First-principles data

Q: What does EAM (force field) give for Fe4Pd2PtNi in C2/m?
A: The volume per atom is 12.7 Å3/atom.

Task: estimate the DFT-LDA result for CrFeCoZn in F-43m (remark: doubtful).
Answer: near-Fermi-level density of states (DOS, window half-width ≈ 0.2 eV) 1.179 states/eV per atom, avg. Fermi velocity vF 1.727 10⁵ m/s and spin polarization around the Fermi energy -57.67 %

Task: estimate the DFT (PBEsol) result for Pb3Zr2SnO9 in Pm (remark: doubtful: it relaxed to a cell whose proportions differ from the given one's by over 8%).
Answer: E_form -2.22 eV atom⁻¹

Task: estimate the HSE06 hybrid DFT result for a free-standing 2D crystal of HfSnSeS3 (uniaxial strain εxx = +2%, x ∥ shortest lattice vector).
Answer: VBM depth below vacuum 6.88 eV

Q: What does PBE0@PBE give for CSi3O8 in Cmmm?
A: The calculated minimum direct band gap is 4.892 eV.

As measured, SiO2 (amorphous) has an electron mass of 0.5 m_e (film, tunnelling effective mass, thermally grown thin oxide, Fowler-Nordheim tunnelling).
Task: estimate the DFT (PBE) result for low quartz (silica) (at a pressure of 10 GPa).
Answer: effective mass of electrons 0.47 mₑ

Task: estimate the MACE-MPA-0 (machine-learned potential) result for CsRbGeI6 in F-43m.
Answer: VRH shear modulus G 2.77 GPa, Young's modulus (Voigt–Reuss–Hill average) 7.65 GPa, second-order elastic constant C11 13.48 GPa, second-order elastic constant C12 9.24 GPa, second-order elastic constant C44 3.31 GPa and Hill-averaged Poisson ratio 0.380

Task: estimate the PET-OMAD-S+D3(BJ) (machine-learned potential) result for HfGeSiN4 in Cm (+2.4% biaxial strain in the (001) plane, other dimensions held).
Answer: energy difference ΔE with respect to the unstrained lattice 20.25 meV/atom and average of the two in-plane principal stresses (tension taken as positive) 12.21 GPa

Task: estimate the PET-MAD-S 1.6 (machine-learned potential) result for AuHgH3 in Pm-3m (remark: without LO-TO splitting).
Answer: maximum zone-center phonon frequency (no LO-TO splitting) 1099 cm-1

Q: What does PET-MAD-S 1.6 (machine-learned potential) give for HfScW2Mo2 in Imm2?
A: The VRH shear modulus G is 80.74 GPa, the Young's modulus (Voigt–Reuss–Hill average) is 208.1 GPa, the Hill-averaged Poisson ratio is 0.288, the polycrystalline longitudinal sound velocity is 4.776 km/s, the speed of sound (shear waves, polycrystal) is 2.604 km/s and the ΘD (elastic) is 328.7 K.

Q: What does PET-OMat-S (machine-learned potential) give for ZnGaAlO4 in R3m (strained +1.12% in shear between [11-20] and [1-100])?
A: The energy difference ΔE with respect to the unstrained lattice is 0.223 meV/atom and the shear component of the stress tensor is 0.557 GPa.

When unstrained InTe (Fm-3m) is measured, the volume is 29.22 Å³/atom (diffraction).
Q: What does PBE+D3(BJ) give for indium monotelluride in P63/mmc (ε_biax = -1.2% in the (0001) plane)?
A: The volume per atom is 34.7 Å3/atom.